WC gives NbNi₂ (space group Fd3̄m, no. 227) (-1.6% equibiaxial strain in (001)) a mean density of states in a window of roughly ±0.2 eV centred on EF of 1.652 states/eV per atom.
optB86b-vdW gives Sc5Ir4Pd (space group P4/mmm) a mean density of states in a window of roughly ±0.2 eV centred on EF of 0.310 states/eV per atom.
LDA gives shandite-type Co₃Sn₂S₂ a mean density of states in a window of roughly ±0.2 eV centred on EF of 0.532 states/eV per atom, a spin polarisation near the Fermi level of 23.97 % and a maximum site-projected spin moment of 0.296 μ_B. Experimentally, Co3Sn2S2 (R-3m) has an ordered moment of 0.3 μB (rhombohedral shandite, for Co, earlier transport measurements as cited).
AM05 gives RbIn₂TiCl₆ (space group R3, no. 146) (+0.75% equibiaxial strain in (0001)) a mean density of states in a window of roughly ±0.2 eV centred on EF of 0.691 states/eV per atom, a spin polarisation near the Fermi level of 100 % and a maximum site-projected spin moment of 0.956 μ_B.
HSE06 gives Ta2W2Co (space group I4/mmm) (remark: not the ground state) a mean density of states in a window of roughly ±0.2 eV centred on EF of 0.352 states/eV per atom, a spin polarisation near the Fermi level of 45.24 %, a shear modulus (VRH average) of 118.3 GPa, a Hill Young's modulus EH of 306.4 GPa, an elastic constant C11 of 419.7 GPa and an elastic constant C12 of 177.6 GPa.
HSE06 gives Cu₈SnGe (space group P422, no. 89) (+1% uniaxial deformation along [110], cell otherwise fixed) a mean density of states in a window of roughly ±0.2 eV centred on EF of 0.174 states/eV per atom, a strain energy per atom of 0.720 meV atom⁻¹ and a uniaxial stress (tension positive) of 1.548 GPa.
OFR2 predicts that CoNi₂InSb (space group P6̄m2, no. 187) (+1.5% uniaxial deformation along [11̄00]) has a mean density of states in a window of roughly ±0.2 eV centred on EF of 0.889 states/eV per atom.
r²SCAN predicts that HfFe₅ (space group F4̄3m, no. 216) (under biaxial strain of +2% in the (001) plane, other dimensions fixed) has a mean density of states in a window of roughly ±0.2 eV centred on EF of 0.358 states/eV per atom, a spin polarisation near the Fermi level of -16.23 %, a maximum site-projected spin moment of 3.075 μ_B, a μ_orb of the most magnetic element of 0.045 μ_B, a strain energy per atom of 12.28 meV atom⁻¹ and an average in-plane stress (tensile positive) of 6.993 GPa.
MS-PBEl gives CaAs (space group P6₃/mmc, no. 194) (starting prototype: NiAs) a mean density of states in a window of roughly ±0.2 eV centred on EF of 0.755 states/eV per atom, an average band velocity magnitude at EF of 4.752 10⁵ m/s and an energy relative to the P6̄2m phase of 343.4 meV atom⁻¹.
GFN1-xTB (tight binding) gives TaSi₃C₄ (space group Amm2, no. 38) a mean density of states in a window of roughly ±0.2 eV centred on EF of 0.524 states/eV per atom.
PBEsol gives CeCu2Si2 (space group I4/mmm) (at 12 GPa) a mean density of states in a window of roughly ±0.2 eV centred on EF of 0.943 states/eV per atom.
vdW-DF-cx gives Ba₂IrRhSb₂F₂ (space group P4̄m2, no. 115) a mean density of states in a window of roughly ±0.2 eV centred on EF of 0.537 states/eV per atom.
r²SCAN predicts that K₂UBr₆ (space group Fm3̄m, no. 225) (remark: doubtful) has a mean density of states in a window of roughly ±0.2 eV centred on EF of 0.915 states/eV per atom and a spin polarisation near the Fermi level of 100 %.
r2SCAN+rVV10 predicts that Ta₂WS₄Se₂ (space group P3m1, no. 156) has a mean density of states in a window of roughly ±0.2 eV centred on EF of 0.569 states/eV per atom.
r²SCAN predicts that HfCrIr₆ (space group P4/mmm, no. 123) (keeping the HfCrPt₆ lattice) has a mean density of states in a window of roughly ±0.2 eV centred on EF of 0.766 states/eV per atom, a spin polarisation near the Fermi level of 33.82 % and a maximum site-projected spin moment of 2.538 μ_B.
TM gives ZrTiSe₂Te₂ (space group P3m1, no. 156) a mean density of states in a window of roughly ±0.2 eV centred on EF of 0.305 states/eV per atom.